Simulation summary

compound; symmetry; system; functional; remark; result; expt.
N2NbTa; Pm, no. 6; Pm-type order, 42% pairs of dissimilar atoms; PBEsol; -; mean atomic volume 11.2 A^3/atom; -
Br4HgPbTl2; C2/m, no. 12; under biaxial strain of -0.5% in the (100) plane; DD-PBE0; -; calculated VBM–CBM gap 2.66 eV; -
AgAuInPd; F-43m, no. 216; -; r2SCAN; -; "length of lattice vector a 6.541 angstrom; D_calc 12.48 g cm⁻³; mean nearest-neighbor separation 2.833 angstrom"; -
SiCl2F3I; Cmce; -; N12; -; hole effective mass mh* harmonically averaged over directions 1.523 mₑ; -
F2HLi; R-3m, no. 166; under biaxial strain of +3% in the (11-20) plane; PET-OMAD-S (machine-learned potential); -; "E(ε) − E(0) 6.541 meV/atom; average in-plane stress (σxx + σyy)/2 (tensile > 0) 3.982 GPa"; -
Ba7N2Sb3; I4/mmm, no. 139; under 1.5 GPa pressure; r2SCAN; -; volumetric strain -3.647 %; -
Hf2O8SiZr; Cmm2, no. 35; -; mBJ; -; hole effective mass mh* harmonically averaged over directions 2.634 mₑ; -
Co3Al2Se6; R3; -; HSE06; -; mean atomic volume 24.2 A^3/atom; -
Cu3MnNiPd4; Fmm2, no. 42; under 6 GPa pressure; PBEsol; -; "length of lattice vector a 3.730 angstrom; b lattice parameter 11.01 angstrom; length of lattice vector c 10.97 angstrom; D_calc 10.76 g cm⁻³; mean nearest-neighbor separation 2.520 angstrom; shortest Pd–neighbor distance in the first coordination shell 2.493 angstrom"; -
C28H22O2S4; P21/c, no. 14; -; rVV10; -; average electron effective mass 2.77 mₑ; -
Au2PbSn3; Pn-3m, no. 224; -; GAM; -; calculated VBM–CBM gap 0.00 eV; -
Pd11Zr9; I4/m, no. 87; under 4 GPa pressure; EAM (force field); -; mean atomic volume 18.7 A^3/atom; -
Cu3S2Se; R3m, no. 160; -; PBEsol; -; mean atomic volume 17.7 A^3/atom; -
LiInGa4Se8; P-42m; -; PBEsol; -; mean atomic volume 24.7 A^3/atom; -
Al3Fe2Ir; P4/mmm, no. 123; -; vdW-DF2; -; calculated VBM–CBM gap 0.00 eV; -
LiNbOsSn; F-43m, no. 216; -; optB88-vdW; without LO-TO splitting; highest phonon wavenumber at q = 0 (without LO–TO splitting) 394 cm-1; -
Hf6SiW; Pm-3, no. 200; -; r2SCAN; -; mean atomic volume 19.8 A^3/atom; -
AlCoMn2; F-43m, no. 216; under biaxial strain of -1.5% in the (110) plane; PBEsol; doubtful; net magnetic moment μ 0.50 Bohr magnetons per atom; unstrained AlCoMn2 (inverse Heusler, F-43m): saturation moment per atom 0.5 μB
Rb2MgHgF6; Fm-3m; -; PET-MAD-S 1.6 (machine-learned potential); -; "longitudinal sound velocity vl (polycrystalline) 4.268 km s⁻¹; transverse sound velocity vt of the polycrystalline aggregate 2.102 km s⁻¹; Debye temperature from elastic constants 280.3 K"; -
Fe2NpSi2; I4/mmm, no. 139; ε_biax = +4.5% in the (001) plane, all other strains zero; MACE-MPA-0 (machine-learned potential); -; softest optical mode frequency at q = 0 (negative if unstable) 78.54 cm-1; -
CO2; R-3c, no. 167; under 1 GPa pressure; HSE06+D3; -; calculated VBM–CBM gap 8.47 eV; -
Cr2Ta3W3; Immm, no. 71; constrained to the Ta3W3Mo2 lattice; r2SCAN; -; "mean nearest-neighbor separation 2.673 angstrom; mean distance d_avg of the 8 nearest atoms from the Cr site 2.721 angstrom"; -
Pb2SeS; P4/mmm; +3% shear strain between [001] and [110]; r2SCAN; -; calculated lowest direct band-gap energy E_dir 0.482 eV; unstrained PbS0.5Se0.5 (alloy, Fm-3m): band gap 0.33 eV (300 K)
GaIn2N7Sc4; I4mm, no. 107; ε_[001] = +1.6%, uniaxial; r2SCAN; -; "length of lattice vector a 3.194 angstrom; length of lattice vector c 32.07 angstrom; D_calc 5.860 g cm⁻³; mean nearest-neighbor separation 2.211 angstrom; shortest Ga–neighbor distance in the first coordination shell 2.133 angstrom; longest Ga–X distance (X = first-shell neighbor) 2.259 angstrom"; -
PdS2Br6; P-1; at 8 GPa; rev-vdW-DF2; -; average electron effective mass 0.34 mₑ; -
Hf2In2O7; C2/m, no. 12; -; GW (G0W0@HSE06); -; calculated VBM–CBM gap 4.77 eV; -
FLuO; R-3m, no. 166; constrained to the DyOF lattice; HSE06; -; calculated lowest direct band-gap energy E_dir 6.614 eV; -
SeSnTe; -; sheet, under an in-plane biaxial strain of +3%; rev-vdW-DF2; -; "E(ε) − E(0) 11.99 meV/atom; mean normal membrane stress (tension positive) 2.526 N/m"; -
Al2Mg2S6Zn; C2/m, no. 12; -; PET-OMat-S (machine-learned potential); -; bulk modulus K 62 GPa; -
CdCu2GeSe4; Fmm2, no. 42; -; HSE06; -; calculated VBM–CBM gap 0.90 eV; CdCu2GeSe4 (I-42m): band gap 1.14 eV (powder, external quantum efficiency edge)
Cd4Pb6S5Se4Te; Pm, no. 6; ε_[100] = -3%, uniaxial; HSE06; -; mean atomic volume 25.6 A^3/atom; -
O3RuSr; I4/mcm, no. 140; ε_biax = +2.4% in the (100) plane, all other strains zero; vdW-DF-C09; -; net magnetic moment μ 0.34 Bohr magnetons per atom; unstrained O3RuSr (orthorhombic distorted perovskite (GdFeO3 type), Pnma): saturation moment per atom 0.28 μB (high-field magnetization)